First-principles data

PBEsol run on beta-SrCN2 (R-3m), +1.6% biaxial strain in the (0001) plane (remark: without LO-TO splitting) finished: highest Γ-point phonon frequency = 2034 cm^-1
PBEsol run on hcp Y finished: elastic constant C13 = 24.18 GPa, elastic constant C33 = 83.42 GPa, elastic constant C44 = 25.91 GPa, ν (Hill average) = 0.239, polycrystalline longitudinal elastic wave velocity v_l = 4.061 km s⁻¹, transverse elastic wave velocity in the polycrystal = 2.377 km s⁻¹ [measured: C13 = 20 GPa (hexagonal, single crystal, 298 K), C33 = 76.9 GPa (hcp, single crystal, 300 K), C44 = 24.31 GPa (hcp, single crystal, 300 K), Poisson's ratio = 0.24 (polycrystal, 298 K), longitudinal speed of sound = 4.1 km/s (293 K), transverse speed of sound = 2420 m/s (α)]
HSE06@PBE run on defect chalcopyrite ZnAl2Se4 finished: calculated band gap = 3.22 eV [measured: band gap = 3.52 eV (at 13 K, by optical spectroscopy, on a single crystal)]
PBEsol run on ZrSiC2 (P3m1) (remark: doubtful) finished: one-third of the trace of the high-frequency dielectric tensor = 14.84, static refractive index n(0) averaged over directions = 3.852
AM05 run on rock-salt SrSe finished: directionally averaged hole effective mass (harmonic mean) = 0.417 m0
PET-OMat-S (machine-learned potential) run on zinc-blende ZnSe (F-43m), +2% uniaxial strain along [001] finished: total energy per atom referenced to zero strain = 1.455 meV atom⁻¹, uniaxial stress (tension positive) = 1.008 GPa
PBEsol run on BaCd2P2 (P-3m1) finished: a-axis lattice constant = 4.370 Å, lattice parameter c = 7.483 Å, mass density = 5.690 g/cc, average nearest-neighbor distance ⟨d_NN⟩ = 2.753 Å [measured: a = 4.402 Å (powder, Guinier X-ray diffraction)]
r2SCAN run on PtCuAl2 (P3m1) (remark: doubtful) finished: mean Fermi speed = 7.445 10⁵ m/s, orientation-averaged ρλ product = 10.71 10⁻¹⁶ Ω m², in-plane ρλ product = 11.20 10⁻¹⁶ Ω m², ρλ along the c-axis = 9.859 10⁻¹⁶ Ω m²